Simulation summary

As measured, unstrained CsBrF6 (R-3) has a highest zone-centre phonon of 562 cm⁻¹ (powder, Raman). According to DFT-HSE06, CsBrF6 in R-3m (+0.75% biaxial strain in the (11-20) plane) (remark: without LO-TO splitting) has a highest phonon wavenumber at q = 0 (without LO–TO splitting) of 592 1/cm.